First-principles data

CdMnGeO4 (Imma)
functional: PBEsol
unit-cell parameter a: 6.020 angstrom
lattice parameter b: 6.151 angstrom
lattice parameter c: 9.016 angstrom
mass density: 6.048 g/cm³
mean distance to the closest neighbouring atom: 1.978 angstrom
shortest bond length from O to its first coordination sphere: 1.870 angstrom

ordered In0.75Ga0.25Sb0.25As0.75 (Pmm2), (001) plane strained biaxially by +2%
functional: r2SCAN
unit-cell parameter a: 4.396 angstrom
lattice parameter b: 4.422 angstrom
lattice parameter c: 12.00 angstrom
mass density: 5.415 g/cm³
mean distance to the closest neighbouring atom: 2.636 angstrom
shortest bond length from As to its first coordination sphere: 2.557 angstrom

rock-salt BaS (Fm-3m)
functional: r2SCAN
unit-cell parameter a: 6.422 angstrom
mass density: 4.249 g/cm³
mean distance to the closest neighbouring atom: 3.211 angstrom
shortest bond length from Ba to its first coordination sphere: 3.211 angstrom
distance from barium to the furthest atom in its first coordination sphere: 3.211 angstrom
expt.: a = 6.39 Å (rock salt), density = 4.25 g/cm³ (cubic, 298 K)

ordered Zr0.5Ti0.5Si2 (P2/c)
functional: PBEsol
unit-cell parameter a: 4.873 angstrom
lattice parameter b: 8.721 angstrom
lattice parameter c: 4.873 angstrom
mass density: 4.619 g/cm³
mean distance to the closest neighbouring atom: 2.561 angstrom
β (conventional cell): 119.2 °

MgPbZr2S6 (Pmm2), (100) plane strained biaxially by +1%
functional: PBEsol
remark: doubtful: the cells may differ in a second way, such as a distortion that only some of them made, so their differences needn't come from the stated change
unit-cell parameter a: 4.289 angstrom
mass density: 3.674 g/cm³
mean distance to the closest neighbouring atom: 2.432 angstrom
shortest bond length from Zr to its first coordination sphere: 2.322 angstrom
distance from zirconium to the furthest atom in its first coordination sphere: 2.721 angstrom
ε_⊥ (normal to the (100) plane): -0.857 %

TaSi5C6 (P3m1)
functional: PBEsol
unit-cell parameter a: 3.115 angstrom
lattice parameter c: 15.64 angstrom
mass density: 4.971 g/cm³
mean distance to the closest neighbouring atom: 1.908 angstrom

Zr10Al3Sb3 (P-62m), +2.4% biaxial strain in the (0001) plane
functional: PBE
unit-cell parameter a: 8.588 angstrom
lattice parameter c: 5.660 angstrom
mass density: 6.239 g/cm³
mean distance to the closest neighbouring atom: 2.900 angstrom
shortest bond length from Sb to its first coordination sphere: 2.969 angstrom
distance from antimony to the furthest atom in its first coordination sphere: 3.388 angstrom

Fe3SSe2 (P4/nmm)
functional: rev-vdW-DF2
unit-cell parameter a: 3.625 angstrom
lattice parameter c: 15.83 angstrom
mass density: 5.707 g/cm³
mean distance to the closest neighbouring atom: 2.228 angstrom
shortest bond length from Fe to its first coordination sphere: 2.156 angstrom
distance from iron to the furthest atom in its first coordination sphere: 2.564 angstrom

SnMoS4 (Cm)
functional: PBE+D3(BJ)
unit-cell parameter a: 11.40 angstrom
lattice parameter b: 3.355 angstrom
lattice parameter c: 6.252 angstrom
mass density: 4.844 g/cm³
mean distance to the closest neighbouring atom: 2.439 angstrom
β (conventional cell): 100.6 °

MnP-type PdSi, (010) plane strained biaxially by +2.4%
functional: PBEsol
unit-cell parameter a: 5.685 angstrom
lattice parameter b: 3.321 angstrom
lattice parameter c: 6.230 angstrom
mass density: 7.596 g/cm³
mean distance to the closest neighbouring atom: 2.455 angstrom
shortest bond length from Pd to its first coordination sphere: 2.455 angstrom
expt.: PdSi (Pnma): a = 5.65, b = 3.4, c = 6.15 Å (powder, X-ray diffraction, on the paper's own axes); unstrained PdSi (MnP type, Pnma): density = 7.693 g/cm³ (X-ray density)

Li3Ag3PAs (P3m1), +0.5% uniaxial strain along [0001]
functional: PBEsol
unit-cell parameter a: 4.384 angstrom
lattice parameter c: 7.855 angstrom
mass density: 5.719 g/cm³
mean distance to the closest neighbouring atom: 2.575 angstrom
shortest bond length from Ag to its first coordination sphere: 2.534 angstrom
distance from silver to the furthest atom in its first coordination sphere: 2.949 angstrom

Hf2Ni2Sn (P4/mbm), +0.5% axial strain in the [001] direction
functional: PBE
unit-cell parameter a: 7.069 angstrom
lattice parameter c: 3.405 angstrom
mass density: 11.57 g/cm³
mean distance to the closest neighbouring atom: 2.640 angstrom
shortest bond length from Ni to its first coordination sphere: 2.516 angstrom
distance from nickel to the furthest atom in its first coordination sphere: 2.791 angstrom

RuNiBi2 (P-3m1), (0001) plane strained biaxially by +1.6%
functional: PBE
unit-cell parameter a: 4.226 angstrom
lattice parameter c: 5.422 angstrom
mass density: 11.44 g/cm³
mean distance to the closest neighbouring atom: 2.749 angstrom
shortest bond length from Ru to its first coordination sphere: 2.711 angstrom
distance from ruthenium to the furthest atom in its first coordination sphere: 2.797 angstrom

Mg3NH3 (Pm-3m)
functional: PBEsol
unit-cell parameter a: 4.189 angstrom
mass density: 2.031 g/cm³
mean distance to the closest neighbouring atom: 2.095 angstrom

Pb2SnTiS6 (Pmm2)
functional: rVV10
unit-cell parameter a: 4.528 angstrom
lattice parameter b: 9.730 angstrom
lattice parameter c: 5.953 angstrom
mass density: 4.896 g/cm³
mean distance to the closest neighbouring atom: 2.482 angstrom
minimum Pb–neighbor distance d_min: 2.913 angstrom

DyCoGa (Pnma)
functional: PBE
unit-cell parameter a: 7.049 angstrom
lattice parameter b: 4.416 angstrom
lattice parameter c: 6.843 angstrom

ordered Sn0.125Ge0.125Si0.75 (P1)
functional: PBE
unit-cell parameter a: 3.986 angstrom
lattice parameter b: 6.909 angstrom
lattice parameter c: 6.925 angstrom
mass density: 3.321 g/cm³
mean distance to the closest neighbouring atom: 2.401 angstrom

HfWO5 (Pm)
functional: PBE
unit-cell parameter a: 3.915 angstrom
lattice parameter b: 3.825 angstrom
lattice parameter c: 6.659 angstrom
mass density: 7.470 g/cm³
mean distance to the closest neighbouring atom: 1.905 angstrom
β (conventional cell): 99.53 °

SnO (Cmce)
functional: rev-vdW-DF2
unit-cell parameter a: 4.600 angstrom
lattice parameter b: 5.156 angstrom
lattice parameter c: 12.13 angstrom
mass density: 6.222 g/cm³
mean distance to the closest neighbouring atom: 2.162 angstrom
minimum Sn–neighbor distance d_min: 2.162 angstrom
expt.: SnO (tetragonal, P4/nmm): density = 6.446 g/cm³ (273 K)

monoclinic GaAlO3 (C2/m), -1.6% axial strain in the [100] direction
functional: PBEsol
unit-cell parameter a: 11.91 angstrom
lattice parameter b: 3.010 angstrom
lattice parameter c: 5.744 angstrom
mass density: 4.800 g/cm³
mean distance to the closest neighbouring atom: 1.808 angstrom
shortest bond length from O to its first coordination sphere: 1.765 angstrom

NbAl5 (P6322), +0.8% axial strain in the [0001] direction
functional: PBE
unit-cell parameter a: 4.993 angstrom
lattice parameter c: 9.123 angstrom
mass density: 3.841 g/cm³
mean distance to the closest neighbouring atom: 2.822 angstrom
shortest bond length from Al to its first coordination sphere: 2.821 angstrom
distance from aluminum to the furthest atom in its first coordination sphere: 2.895 angstrom

Sn2Si6C7Ge (P3m1)
functional: PBEsol
unit-cell parameter a: 3.257 angstrom
lattice parameter c: 22.09 angstrom
mass density: 4.604 g/cm³
mean distance to the closest neighbouring atom: 1.937 angstrom
shortest bond length from Si to its first coordination sphere: 1.849 angstrom
distance from silicon to the furthest atom in its first coordination sphere: 1.973 angstrom

Hf2Br3Cl3 (Cm), +1% biaxial strain in the (001) plane
functional: PBE+D3(BJ)
unit-cell parameter a: 6.097 angstrom
lattice parameter b: 11.03 angstrom
lattice parameter c: 6.335 angstrom
mass density: 5.481 g/cm³
mean distance to the closest neighbouring atom: 2.541 angstrom
shortest bond length from Cl to its first coordination sphere: 2.465 angstrom

KIr4O8 (I4/m), -3% biaxial strain in the (001) plane
functional: PBE
unit-cell parameter a: 9.779 angstrom
lattice parameter c: 3.250 angstrom
mass density: 10.00 g/cm³
mean distance to the closest neighbouring atom: 2.053 angstrom
shortest bond length from Ir to its first coordination sphere: 1.948 angstrom
distance from iridium to the furthest atom in its first coordination sphere: 2.080 angstrom
expt.: unstrained KIr4O8 (I4/m): a = 10.049, c = 3.15 Å (110 K, diffraction)

face-centered cubic Ru
functional: LDA
unit-cell parameter a: 3.748 angstrom
mass density: 12.75 g/cm³
mean distance to the closest neighbouring atom: 2.651 angstrom
minimum Ru–neighbor distance d_min: 2.651 angstrom
expt.: Ru (phase not stated): density = 12.45 g/cm³ (one of several solid forms)

SrSc2HfO6 (Imm2)
functional: PBEsol
unit-cell parameter a: 5.753 angstrom
lattice parameter b: 7.933 angstrom
lattice parameter c: 5.477 angstrom
mass density: 6.006 g/cm³
mean distance to the closest neighbouring atom: 2.062 angstrom
shortest bond length from Sc to its first coordination sphere: 1.990 angstrom

SrHfO3 (R3m)
functional: PBEsol
unit-cell parameter a: 5.801 angstrom
lattice parameter c: 7.139 angstrom
mass density: 7.521 g/cm³
mean distance to the closest neighbouring atom: 2.173 angstrom
expt.: SrHfO3 (perovskite): density = 7.74 g/cm³ (from unit-cell volume)

In4AlBN6 (P3m1), external pressure of 4 GPa
functional: PBEsol
unit-cell parameter a: 3.325 angstrom
lattice parameter c: 16.02 angstrom
mass density: 6.289 g/cm³
mean distance to the closest neighbouring atom: 1.935 angstrom
shortest bond length from In to its first coordination sphere: 2.093 angstrom
distance from indium to the furthest atom in its first coordination sphere: 2.149 angstrom

CuCrS2 (R3m), +1% biaxial strain in the (0001) plane
functional: r2SCAN
unit-cell parameter a: 3.547 angstrom
lattice parameter c: 18.23 angstrom
mass density: 4.506 g/cm³
mean distance to the closest neighbouring atom: 2.286 angstrom
shortest bond length from S to its first coordination sphere: 2.189 angstrom
distance from sulfur to the furthest atom in its first coordination sphere: 2.510 angstrom
expt.: unstrained CuCrS2 (layered rhombohedral, ordered, R3m): a = 3.48, c = 18.689 Å (hexagonal setting, powder X-ray diffraction)

SrCaSi (Pnma), (001) plane strained biaxially by -1%
functional: r2SCAN
unit-cell parameter a: 8.019 angstrom
lattice parameter b: 4.889 angstrom
lattice parameter c: 9.176 angstrom
mass density: 2.876 g/cm³
mean distance to the closest neighbouring atom: 3.112 angstrom
shortest bond length from Sr to its first coordination sphere: 3.277 angstrom
expt.: SrCaSi (Pnma): a = 8.108, b = 4.944, c = 9.17 Å (single crystal, single-crystal X-ray diffraction, on the paper's own axes)

Ta3Nb4N7 (I4/mmm)
functional: PBE
unit-cell parameter a: 3.109 angstrom
lattice parameter c: 31.33 angstrom
mass density: 11.10 g/cm³
mean distance to the closest neighbouring atom: 2.192 angstrom
shortest bond length from Nb to its first coordination sphere: 2.214 angstrom
distance from niobium to the furthest atom in its first coordination sphere: 2.338 angstrom

ordered NiP0.5As0.5 (P-6m2), (0001) plane strained biaxially by +1%
functional: PBEsol
unit-cell parameter a: 3.532 angstrom
lattice parameter c: 4.869 angstrom
mass density: 7.050 g/cm³
mean distance to the closest neighbouring atom: 2.365 angstrom
shortest bond length from Ni to its first coordination sphere: 2.355 angstrom
distance from nickel to the furthest atom in its first coordination sphere: 2.511 angstrom